- Li3LaBi2 [P-3m1]: GGA-PBEsol cell volume per atom 23.7 Å³/atom [expt.: volume = 24.06 Å³/atom (200 K, diffraction)]
- Al2NP [P3m1, no. 156], biaxial ε_∥ = +0.8%, (11-20) plane: r²SCAN cell volume per atom 15.1 Å³/atom